Computed values

## tetragonal Pd₈PI [P-4], +1% uniaxial strain along [110]
GGA-PBE results
electronic DOS in a window of about ±0.2 eV centered on the Fermi energy: 0.480 states/eV per atom
elastic strain energy: 0.524 meV atom⁻¹
uniaxial stress σ (positive in tension): 1.024 GPa

## BaAg2ZrTe4 [Cmm2], +0.5% uniaxial strain along [010]
GGA-PBE results
longest Ba–neighbour distance in the first coordination sphere: 3.802 Å
strain averaged over the two transverse directions: -0.070 %

## orthorhombic ZrNb₂TiSi₄ [Pmm2]
PET-OMAD-S (machine-learned potential) results
formation energy from the elements: -0.52 eV/atom

## 3R-MoS2 [R3m], +1.5% biaxial strain in the (0001) plane, other dimensions held
DFT-LDA results
remark: without LO-TO splitting
highest-frequency Γ mode without LO–TO splitting: 462 cm⁻¹
expt.: unstrained MoS2 (P63/mmc): highest zone-centre phonon = 470 cm⁻¹ (300 K, infrared reflectivity)

## cubic GeTiO₃
SevenNet-l3i5 (machine-learned potential) results
incompressibility: 200 GPa

## rhombohedral Zn₂HfSnO₆ [R3], +1% uniaxial strain along [11-20], other dimensions held
GGA-PBEsol results
elastic strain energy: 0.952 meV atom⁻¹
uniaxial stress σ (positive in tension): 3.086 GPa

## orthorhombic Pt₃Cd₃Ga₂ [Pmm2], +1.6% uniaxial strain along [001]
rev-vdW-DF2 results
electronic DOS in a window of about ±0.2 eV centered on the Fermi energy: 0.334 states/eV per atom

## trigonal W₄SeTe₇ [P3m1]
DFT-LDA results
atomic volume: 23.8 Å³/atom